{"formula": "Cs4RbBiNbO3", "sg": "Pca21", "xc": "r2SCAN+rVV10", "crystallographic density D_x [g/cc]": 4.10, "decomposition energy (negative if stable) [meV/atom]": 83, "cohesive energy [eV/atom]": 3.75, "electronic DOS g(E_F) [per eV per atom]": 0.12}
{"formula": "Zr2ZnGa5", "sg": "I4/mmm", "xc": "r2SCAN", "rigidity modulus [GPa]": 51, "E-modulus [GPa]": 132}
{"formula": "Sc5C2N2", "sg": "R-3m", "case": "no spin", "xc": "r2SCAN+rVV10", "mean atomic volume [Å³/atom]": 14}
{"formula": "KMnS2", "sg": "I-42d", "case": "(100) surface plane", "xc": "r2SCAN", "surface energy σ [J/m2]": 0.5}
{"formula": "NaSr4B3N6", "sg": "Im-3m", "xc": "HSE06", "calculated E_g (direct) [eV]": 4.05}
{"formula": "ZrRe2", "sg": "R-3m", "xc": "r2SCAN", "mean atomic volume [Å³/atom]": 17}
{"formula": "Cu3AsSeS3", "sg": "Cm", "case": "(021) surface plane", "xc": "the study of adsorption in HSE06 (starting from r2SCAN's structures)", "H adsorption energy (HSE06) [eV]": -1.21, "CH3 adsorption energy (HSE06) [eV]": -0.41, "HSE06 adsorption energy difference E_ads(H) − E_ads(CH3) [eV]": -0.80}
{"formula": "Ac3Os4Ge13", "sg": "I-4m2", "case": "(101) surface plane", "xc": "r2SCAN", "surface energy σ [J/m2]": 0.9}
{"formula": "gallium arsenate (GaAsO4)", "sg": "I-4", "xc": "HSE06", "calculated band gap with SOC [eV]": 5.72, "decomposition energy (negative if stable) [meV/atom]": -88}
{"formula": "TaTe2", "sg": "R-3c", "xc": "optB86b-vdW", "formation energy from the elements [eV/atom]": -0.3}
{"formula": "K2Mg2AsP", "sg": "Pmna", "xc": "the study of doping limits (r2SCAN, against HSE06's band edges)", "E_F − E_V at the p-type doping limit [eV]": -0.38, "upper limit of the Fermi level under n-type doping, measured down from the CBM [eV]": -0.19, "larger of the n-type and p-type doping limits [eV]": -0.19}
{"formula": "BaBe3O4", "sg": "P-62c", "case": "neutral Be vacancy", "xc": "r2SCAN", "vacancy-induced change in total magnetic moment [μB]": 2}
{"formula": "NaScHfSe4", "sg": "P21/m", "xc": "r2SCAN", "formation energy from the elements [eV/atom]": -1.7}
{"formula": "Sr2VO3N", "sg": "P21/c", "xc": "r2SCAN", "crystallographic density D_x [g/cc]": 4.49, "cohesive energy [eV/atom]": 5.74}
{"formula": "Zn6As3Br2Cl", "sg": "Pbam", "case": "Li on the Zn site", "xc": "r2SCAN+rVV10, against HSE06's band edges", "deepest defect level measured from the nearest band edge [eV]": 1.09, "donor energy level below the bottom of the conduction band [eV]": 1.40, "acceptor CTL w.r.t. VBM [eV]": 1.09}
{"formula": "InHf2ZrS6", "sg": "P-31m", "case": "(11-20) surface plane", "xc": "r2SCAN", "remark": "on (11−20), next to S and Zr", "activation barrier E_a for dissociative adsorption of H2(g) calculated with the r2SCAN functional [eV]": 0.98, "r2SCAN activation energy for dissociation of adsorbed H2 [eV]": 1.11, "E_TS(H2 dissociation, r²SCAN) [eV]": 0.98, "dissociative chemisorption energy of H2 with fragments on neighbouring sites at the r²SCAN level [eV]": 0.70}
{"formula": "TaW2Ge", "sg": "P4/nmm", "case": "(001) surface plane, sites: 1", "xc": "RPA, on RPBE's structures", "ΔE_H* (RPA) [eV]": 0.07}
{"formula": "Pt3Ag", "sg": "R-3m", "case": "(0001) surface plane, sites: 2", "xc": "RPA, on RPBE's structures", "CO adsorption energy (RPA) [eV]": 0.06}
{"formula": "Ba2Zr6N9", "sg": "P-31m", "xc": "r2SCAN", "rigidity modulus [GPa]": 88, "E-modulus [GPa]": 222}
{"formula": "CaSnI4", "sg": "P2/m", "xc": "r2SCAN", "mean atomic volume [Å³/atom]": 43}
{"formula": "Fe2NiSb2", "sg": "C2/m", "xc": "r2SCAN", "mean atomic volume [Å³/atom]": 17}
{"formula": "Tl2Mg5Te8", "sg": "I-4m2", "case": "interstitial Ag", "xc": "r2SCAN+rVV10", "volume occupied by a single inserted Ag atom [Å3]": 25.1, "change in total cell magnetisation on addition of one silver atom [μB]": 0.00}
{"formula": "alpha-tin telluride", "measured": "SnTe (Fm-3m): shear modulus = 20.8 GPa (isotropic average of measured elastic constants), Young's modulus = 51.2 GPa (ultrasonic pulse echo)", "xc": "r2SCAN+rVV10", "rigidity modulus [GPa]": 24, "E-modulus [GPa]": 60}
{"formula": "Ba3MgNb32O56", "sg": "P1", "xc": "r2SCAN", "crystallographic density D_x [g/cc]": 6.21, "cohesive energy [eV/atom]": 6.80}
{"formula": "CsScZr2N4", "sg": "R-3m", "xc": "r2SCAN", "bulk modulus B [GPa]": 147}
{"formula": "Zr3WRe5", "sg": "Cmcm", "case": "(001) surface", "xc": "r2SCAN", "surface energy σ [J/m2]": 3.0}
{"formula": "BaHfW2O6", "sg": "Amm2", "xc": "r2SCAN", "calculated band gap [eV]": 1.4}
{"formula": "sodium bismuth sulfide (NaBiS2)", "sg": "C2/c", "case": "neutral Bi vacancy, bismuth chemical potential at its upper limit", "xc": "r2SCAN+rVV10", "ΔE_f [eV]": 3.5}
{"formula": "Ba2NbO4", "sg": "I4/mmm", "xc": "r2SCAN", "bulk modulus B [GPa]": 122}
{"formula": "Zn19SnTe20", "sg": "I-4", "xc": "HSE06", "calculated band gap with SOC [eV]": 1.36}
{"formula": "Co3Ni2BeGe3", "sg": "P3m1", "case": "(01-13) surface plane", "xc": "r2SCAN", "surface energy σ [J/m2]": 1.1}
{"formula": "barium aluminosilicate (BaAl2Si2O8)", "sg": "P4222", "xc": "PBEsol", "calculated E_g (direct) [eV]": 4.56}